Calculated properties

* Co2AlSi2 in P-3m1: r2SCAN zero point swelling 0.65 % of volume, volume at 300 K 12.17 Å³/atom, density at 300 K 5.49 g/cm³, static bulk modulus 194 GPa, bulk modulus at 0 K 189 GPa, bulk modulus at 300 K 186 GPa
* MnZrP in Pnma: r2SCAN zero point swelling 0.59 % of volume, volume at 300 K 14.98 Å³/atom, density at 300 K 6.54 g/cm³, static bulk modulus 149 GPa, bulk modulus at 0 K 144 GPa, bulk modulus at 300 K 140 GPa
* Zn₃Zr₃N in Fd3̄m: r2SCAN zero point swelling 0.48 % of volume, volume at 300 K 15.92 Å³/atom, density at 300 K 7.21 g/cm³, static bulk modulus 138 GPa, bulk modulus at 0 K 135 GPa, bulk modulus at 300 K 132 GPa
* AlFe₂B₂ MAB phase: r2SCAN zero point swelling 0.82 % of volume, volume at 300 K 9.16 Å³/atom, density at 300 K 5.81 g/cm³, static bulk modulus 228 GPa, bulk modulus at 0 K 221 GPa, bulk modulus at 300 K 219 GPa; vs expt.: volume = 9.28 Å³/atom (diffraction), bulk modulus = 162.4 GPa (298 K, mechanical resonance)
* TiGeSi in C2/c: r2SCAN zero point swelling 0.60 % of volume, volume at 300 K 15.08 Å³/atom, density at 300 K 5.45 g/cm³, static bulk modulus 132 GPa, bulk modulus at 0 K 129 GPa, bulk modulus at 300 K 126 GPa
* Zn₃Zr₃C in Fd3̄m: r2SCAN zero point swelling 0.45 % of volume, volume at 300 K 16.31 Å³/atom, density at 300 K 7.01 g/cm³, static bulk modulus 132 GPa, bulk modulus at 0 K 130 GPa, bulk modulus at 300 K 127 GPa